Formula	Symmetry	System	Method	Volume [Å³/atom]	measured
CoRuSi4	R-3m	-	DFT-PBE	14	-
HgS	P3121	-	optB88-vdW	22	volume 23.55 Å³/atom (diffraction)
CeCu2LaSn2	P-3m1	biaxial ε_∥ = +3%, (11-20) plane	DFT-PBE	25	-
HfMoSi4Ti2	Pmm2	-	DFT-PBEsol	15	-